DFT results

Task: estimate the r²SCAN+rVV10 result for a (110)-oriented surface of Bi₃Pb₄ (space group I4̄3d, cubic).
Answer: electron work function 4.11 eV

Task: estimate the r²SCAN+rVV10 result for W₂TaTlSe₆ (space group P6̄2m, hexagonal).
Answer: calculated E_gap 0.89 eV

Q: What does r²SCAN+U give for InCrB₂O₆ (space group R3̄, rhombohedral)?
A: The volume is 9.6 Å³/atom.

Q: What does hybrid DFT (HSE06) give for Bi₄Ge₃Se₆S₆ (space group R3c, rhombohedral)?
A: The calculated smallest direct band-gap energy E_g,dir is 2.22 eV.

Task: estimate the r²SCAN+U, with HSE06's ε∞ result for NaFePO₄ (sodium iron phosphate) (space group P2₁/c, monoclinic).
Answer: highest optical phonon frequency for q → 0 including the nonanalytic term 1146 1/cm and inverse effective dielectric constant (1/ε_∞ − 1/ε_0) 0.253

Q: What does hybrid DFT (HSE06) give for W₄Gd₂O₁₅ (space group P2₁/c, monoclinic)?
A: The calculated E_gap is 5.48 eV.

Task: estimate the DFT (r2SCAN) result for YSb (yttrium antimonide) (space group P6̄m2, hexagonal).
Answer: volume 30.9 Å³/atom
Experimentally, YSb (Fm-3m) has a volume of 29.28 Å³/atom (diffraction).

Task: estimate the DFT (r2SCAN) result for Zn₁₃K (space group Fm3̄c, cubic) (spin-orbit: if heavy).
Answer: minimum over directions of the phonon-limited resistivity ρ at room temperature (r2SCAN, with SOC correction if any) 14.02 μΩ-cm, resistivity along the most resistive direction divided by that along the least resistive (r²SCAN, any spin-orbit correction included) 1.00, ρ_ph(77 K) from Ziman's resistivity formula 2.38 μΩ-cm, relative increase in electron-phonon resistivity with temperature at room temperature in r²SCAN (spin-orbit correction included, if any) 0.356 % per K, Drude momentum relaxation time of electrons at room temperature in r2SCAN, with any spin-orbit coupling correction included 26.6 fs and bare plasma frequency from the r2SCAN functional, after any correction for spin-orbit effects 3.62 eV

Q: What does DFT (r2SCAN) give for Sn₄GaTlK₂ (space group Cc, monoclinic)?
A: The crystallographic density D_x is 5.51 g/cc, the decomposition energy (negative if stable) is -3 meV atom⁻¹ and the cohesive energy (E_coh) is 2.68 eV per atom.

Q: What does DFT (r2SCAN) give for Pt₃Mg₄H₅ (space group I4mm, tetragonal)?
A: The compression modulus is 95 GPa.

Task: estimate the HSE06, on the structure from r²SCAN, of the electrons alone, at long wavelengths result for Li2Sr8O(O2)8 (space group I4/mmm).
Answer: birefringence at the HSE06 level 0.097 and HSE06 refractive index 1.729

Task: estimate the DFT (r2SCAN) result for CoMn₃TaSc (space group P2₁3, cubic).
Answer: crystallographic density D_x 8.32 g/cc, decomposition energy (negative if stable) 85 meV atom⁻¹, cohesive energy (E_coh) 4.50 eV per atom and electronic DOS g(E_F) 0.32 per eV per atom